Simulation summary

B2AsP [R3m] (1 + 1 superlattice) was studied in r²SCAN, where its direction-averaged lattice contribution to the thermal conductivity at 300 K equals 364.9 W/mK, its κ_ph(300 K) perpendicular to the c axis equals 410.4 W/mK, its κ_L,c(300 K) equals 273.7 W/mK and its orientation-averaged phonon thermal conductivity at 300 K for isotopically pure material equals 388.8 W/mK. intermetallic La2AgIn3 [P3m1] (under 1.5 GPa pressure) was studied in HISS, where its average DOS within approximately ±0.2 eV of the Fermi level equals 0.127 states/eV per atom. beta-MgAgSb was studied in r2SCAN-L, where its average DOS within approximately ±0.2 eV of the Fermi level equals 0.120 states/eV per atom. Within SevenNet-l3i5 (machine-learned potential), intermetallic Ba2CdBi2 [Cmc2_1] is found to have an incompressibility of 19 GPa. InBSb2 [P-4m2] (-0.8% uniaxial strain along [001]) was studied in HSE, where its average DOS within approximately ±0.2 eV of the Fermi level equals 0.028 states/eV per atom. Within HSE, cadmium sulfide (CdS) [R3m] (+0.75% isotropic strain within the (0001) plane) (remark: without LO-TO splitting) is found to have an ω_max(Γ) of 293 cm⁻¹. Experiment gives CdS (F-43m) a highest zone-centre phonon of 246 cm⁻¹ (film, 4.1 nm, 100 K, in situ resonant Raman). TaVSn2 [I4mm] was studied in HISS, where its wavenumber of the lowest-lying optical phonon at the Brillouin zone centre (negative if imaginary) equals 36.69 cm⁻¹. Within r2SCAN+rVV10, Sn2Ge2SeS2Te [Pm] is found to have a D_calc of 5.258 g/cm3, an average nearest-neighbour interatomic distance of 2.560 Å, an a-axis lattice constant of 4.717 Å, a b of 3.937 Å, a unit cell dimension c of 11.11 Å and an interaxial angle β in the conventional cell of 90.06 °. Within vdW-DF2, vanadium selenide (VSe2) [R-3m] is found to have a magnetization M of 0.3 μB per atom. Within GGA-PBEsol, cesium potassium gold antimonide (CsK3Au2Sb2) [Pm] (using the CsK3Au2As2 cell parameters) (remark: without LO-TO splitting) is found to have an ω_max(Γ) of 198 cm⁻¹. Within HSE, barium copper arsenide (BaCu4As2) [Cmmm] (-1.2% isotropic strain within the (100) plane) is found to have a calculated band gap of 0.0 eV. Al3As2Sb [I-4m2] (+1.5% isotropic strain within the (110) plane) was studied in GGA-PBEsol, where its E(ε) − E(0) equals 3.269 meV per atom and its average in-plane stress (tensile positive) equals 1.394 GPa. Within r2SCAN+rVV10, Ir2CoNi [I-4m2] (remark: doubtful: a missing or small moment may come from starting with too little spin, or none) is found to have an atomic volume of 12 Å^3/atom. lithium lanthanum iron oxide (LiLa2FeO6) [R-3] was studied in optPBE-vdW (remark: not the ground state), where its maximum spin magnetic moment on a single atom equals 2.315 μ_B. hexagonal Sb2Te (+3% isotropic strain within the (0001) plane) was studied in rVV10, where its atomic volume equals 35 Å^3/atom. Within GGA-PBEsol, AuPd2Zn [I4/mmm] is found to have a calculated band gap of 0.0 eV.